HfZrBr$_8$ (No. 3) was studied in MACE-MPA-0+D3(BJ) (machine-learned potential), where its atomic volume equals 32.0 Å^3/atom.
Ta$_2$Nb$_3$ (No. 69) was studied in r2SCAN, where its atomic volume equals 18.1 Å^3/atom.
Within HSE06, Au5Sn (R32) is found to have an atomic volume of 18.4 Å^3/atom. In experiments on Au5Sn (R32), the volume is 17.88 Å³/atom (diffraction).
Al (No. 223) was studied in r2SCAN, where its atomic volume equals 16.3 Å^3/atom. As measured, Al (Fm-3m) has a volume of 16.60 Å³/atom (diffraction).
Within r2SCAN, In3AlSb3As (Cm) is found to have an atomic volume of 31.8 Å^3/atom.
Hf$_2$Ta$_2$C$_3$N (No. 47) was studied in PET-OMAD-S (machine-learned potential), where its atomic volume equals 11.4 Å^3/atom.
NbPt2 (Immm) (+2% uniaxial strain along [010]) was studied in CHGNet 0.3.0 (machine-learned potential), where its atomic volume equals 16.3 Å^3/atom. When unstrained NbPt2 (Immm) is measured, the volume is 15.60 Å³/atom (diffraction).
Within PET-OMAD-S (machine-learned potential), MgZr6Sn (P-6m2) is found to have an atomic volume of 21.6 Å^3/atom.
Hf$_2$Ta$_3$WC$_6$ (No. 164) was studied in SevenNet-l3i5 (machine-learned potential), where its atomic volume equals 11.6 Å^3/atom.
Pt$_2$AuCu$_3$ (No. 123) was studied in r2SCAN, where its atomic volume equals 13.7 Å^3/atom.
CuTl$_2$PSe$_2$ (No. 119) was studied in PET-OMat-S (machine-learned potential), where its atomic volume equals 27.2 Å^3/atom.
Hf$_2$ZrSSe$_5$ (No. 156) was studied in HSE06+D3(BJ), where its atomic volume equals 23.1 Å^3/atom.
Within r2SCAN, Ag$_2$LiSbTe$_4$ (No. 121) is found to have an atomic volume of 33.4 Å^3/atom.
Within HISS, TaRuAl (No. 63) is found to have an atomic volume of 15.4 Å^3/atom.
K$_2$NaAuO (No. 123) was studied in SevenNet-l3i5+D3(BJ) (machine-learned potential), where its atomic volume equals 24.8 Å^3/atom.
Within PET-OMat-S (machine-learned potential), β-Si$_3$N$_4$ (+1.5% biaxial strain in the (0001) plane) is found to have an atomic volume of 10.9 Å^3/atom. As measured, unstrained Si3N4 (P63/m) has a volume of 10.39 Å³/atom (150 K, diffraction).
Within HSE12s, CuZnAs (No. 186) (+0.8% biaxial strain in the (11-20) plane) is found to have an atomic volume of 18.4 Å^3/atom.
Within r2SCAN, InB$_6$P$_7$ (No. 44) is found to have an atomic volume of 13.2 Å^3/atom.
Within PET-OMat-S (machine-learned potential), K$_2$NaN$_9$ (No. 12) is found to have an atomic volume of 19.1 Å^3/atom.
Within PBEsol, NaCaCdBi (No. 216) is found to have an atomic volume of 27.4 Å^3/atom.
Within r2SCAN, Pt$_7$Ag (No. 225) is found to have an atomic volume of 15.4 Å^3/atom.
Within HSE06, Zr$_2$VB$_4$ (No. 71) (-2.4% biaxial strain in the (001) plane) is found to have an atomic volume of 10.6 Å^3/atom.
BeMgSe2 (C2) was studied in PET-MAD-S 1.6 (machine-learned potential), where its atomic volume equals 21.5 Å^3/atom.
Within PBEsol, Ca6SiGeO2 (Imm2) (at 2 GPa) is found to have an atomic volume of 19.8 Å^3/atom.